Crystal & Symmetry & Case & lab value & Theory & Remark & Computed band gap [eV] \\
\hline
RhCoCuAl3 & No. 38 & (010)-oriented surface, 8.3 Å slab & - & HSE06 & - & 0.0 \\
Ta2NbW9 & Immm & - & - & PBEsol & - & 0.0 \\
BaLaF5 & No. 123 & - & - & HSE06 & - & 8.2 \\
AlBAs2 & No. 160 & (11-20)-oriented surface, 7.3 Å slab & - & HSE06 & - & 1.4 \\
Nb6CoRh & No. 200 & - & - & BEEF-vdW & - & 0.0 \\
BaRh2Zn & No. 160 & (11-20)-oriented surface, 4.4 Å slab & - & HSE06 & doubtful & 0.3 \\
InSb2AlAs4 & No. 82 & - & - & PBEsol+D3(BJ) & - & 0.0 \\
In2Al2GaP3S3 & No. 25 & - & - & DD-RSH-CAM & - & 2.4 \\
Hg3CdSe2Te2 & No. 8 & - & - & PBEsol & - & 0.0 \\
MgSiO3 post-perovskite & No. 63 & - & MgSiO3 (enstatite, Pbca): band gap 8.8 eV (300 K, normal-incidence specular reflectance) & HSE06 & - & 7.1 \\
Pb2CdSn2S5 & No. 166 & (11-20)-oriented surface, 6.1 Å slab & - & HSE03 & - & 0.2 \\
MgZn2Al2 & No. 139 & (100)-oriented surface, 11.6 Å slab & - & HSEsol & - & 0.0 \\
MgZnS2 & No. 62 & (010)-oriented surface, 5.5 Å slab & - & r2SCAN+D3(BJ)-ATM & - & 2.6 \\
Li2CdGeSe3Te & Cm & - & - & WC & - & 1.0 \\
TlGeSbBr6 & P312 & (11-20) surface, 3.6 Å film & - & PBEsol & doubtful: the cells may differ in a second way, such as a distortion that only some of them made, so their differences needn't come from the stated change & 2.1 \\
Bi3SbSeTe5 & Pm & - & - & B3LYP & - & 1.0 \\
CdZn4SeTe4 & No. 160 & - & - & TM & - & 0.6 \\
FePtPdNi & I-4m2 & (100) surface, 3.8 Å film & - & BEEF-vdW & - & 0.0 \\
Mg2FeGa3 & Cmcm & - & - & HSE06 & - & 0.0 \\
Cd2Zn5HgS2Te6 & No. 38 & - & - & HSE06 & - & 1.5 \\
LaPtGa2 & No. 63 & (100)-oriented surface, 8.7 Å slab & - & HSE06 & - & 0.0 \\
TaNbGe4 & No. 12 & (100)-oriented surface, 8.5 Å slab & - & HSE06 & - & 0.0 \\
BaAl2Te4 & P4/nbm & - & - & WC & - & 1.8 \\
Co4Pd & No. 164 & - & - & BEEF-vdW & - & 0.0 \\
In4GaN5 & Imm2 & (100) surface, 6.9 Å film & Ga0.2In0.8N (alloy, P63mc): band gap 0.98 eV (film, 10 K, photoluminescence) & LDA & - & 0.7 \\
Fe2CoNi3 & No. 164 & - & - & PBEsol+DMFT & - & 0.0 \\
Rb2NiAs2 & Cmcm & - & - & PBEsol & - & 0.1 \\
MoNiCu2 & P4mm & (110) surface, 9.1 Å film & - & HSE06 & - & 0.0 \\
CaAu2SiSe4 & No. 23 & - & - & HSE06 & - & 1.6 \\
Cs2PaF7 & No. 15 & (001)-oriented surface, 3.5 Å slab & - & r2SCAN & - & 4.8 \\
Mg2AgInSe4 & No. 8 & (010)-oriented surface, 4.3 Å slab & - & HISS & - & 3.2 \\
CuNCO & No. 11 & - & - & HSE06+D3(BJ) & - & 3.1 \\